First-principles data

| Crystal | Space group | Theory | Remark | Bulk modulus [GPa] | experiment |
|---|---|---|---|---|---|
| Hf3AlC | #63 | PET-OMAD-S (machine-learned potential) | - | 129 | - |
| RuIrCo | #156 | MACE-MPA-0 (machine-learned potential) | - | 287 | - |
| GeC3Si16 | #1 | SevenNet-l3i5 (machine-learned potential) | - | 100 | - |
| ordered InAs0.25Sb0.5P0.25 | #6 | LDA | - | 53 | - |
| Li2CuMo2O8 | #2 | PBE | - | 51 | - |
| Cd2HgSeTe2 | #156 | PET-MAD-S 1.6 (machine-learned potential) | - | 41 | - |
| alpha-strontium disilicide | - | PBE | - | 59 | bulk modulus = 50.3 GPa (SrSi2 type) |
| Zr4TaC5 | #139 | SevenNet-l3i5 (machine-learned potential) | - | 238 | - |
| Mg2Ag | #139 | SevenNet-0 (machine-learned potential) | - | 52 | - |
| ordered Si0.125Ge0.875 | #215 | PET-OMat-S (machine-learned potential) | - | 58 | - |
| ordered In0.5Al0.375Ga0.125As0.5Sb0.5 | #160 | PET-MAD-S 1.6 (machine-learned potential) | - | 52 | - |
| YCd4SbS2O2 | #123 | MACE-MPA-0 (machine-learned potential) | - | 58 | - |
| ordered In1.5Ga0.5NAs | #42 | PET-OMat-S (machine-learned potential) | - | 76 | - |
| ordered Sn0.5Si0.5O2 | #5 | SevenNet-0 (machine-learned potential) | - | 27 | - |
| AuAg9In2 | #123 | PBEsol | - | 113 | - |
| ordered AgAl0.5In0.5Cl4 | #2 | PET-OMat-S+D3(BJ) (machine-learned potential) | - | 20 | - |
| ordered RuTe0.5Se1.5 | #4 | PBEsol | - | 150 | - |
| ordered W0.5Mo0.5Si2 | #65 | SevenNet-l3i5 (machine-learned potential) | - | 214 | - |
| ordered YGaAl0.5In0.5N3 | #1 | PBE | - | 142 | - |
| rock-salt strontium telluride | #225 | PBEsol | - | 36 | bulk modulus = 40 GPa |
| ordered Si0.625Ge0.375 | #215 | GFN1-xTB (tight binding) | - | 79 | - |
| Sc3InO6 | #146 | MACE-MPA-0 (machine-learned potential) | - | 164 | - |
| SrLaBi | I4/mmm | PET-MAD-S 1.6 (machine-learned potential) | - | 34 | - |
| Fe2Pt8Co5Ni | #121 | EAM (force field) | - | 221 | - |
| Sn3PbS4 | Pm-3m | SevenNet-0 (machine-learned potential) | - | 53 | - |
| TiWMoNi | F-43m | EAM (force field) | - | 190 | - |
| Mg3ZnIn2 | P-62m | r2SCAN | - | 47 | - |
| ordered Sn0.25Si0.75C | #215 | PET-MAD-S 1.6 (machine-learned potential) | - | 191 | - |
| Ba2ZnTeO6 | Fm-3m | PBEsol+U | - | 131 | Ba2ZnTeO6 (12-layer polytype, R-3m): bulk modulus = 108 GPa (powder, synchrotron X-ray diffraction in a diamond anvil cell with neon) |
| ordered Sn0.25Ge0.25Si0.5O2 | #71 | r2SCAN | doubtful: two programs disagree under PBEsol | 268 | - |
| Cu3Al2InO6 | C2/m | MACE-MPA-0 (machine-learned potential) | - | 142 | - |
| ordered Mg0.5Zn0.5O | #156 | PBE | - | 121 | - |